Simulation summary

With r²SCAN, we obtain for cubic Ti8N7 in Fm-3m an average volume per atom of 10.1 A^3/atom.
Calculations on orthorhombic MnPd3O6 in Cmmm with r2SCAN+U yield an average volume per atom of 11.2 A^3/atom.
With r²SCAN, we obtain for orthorhombic Th3Pt in Cmcm an average volume per atom of 28.9 A^3/atom.
With r2SCAN+rVV10, we obtain for inverse perovskite Sr3GeO in Pnma an average volume per atom of 25.5 A^3/atom. As measured, it has a volume of 25.73 Å³/atom (diffraction).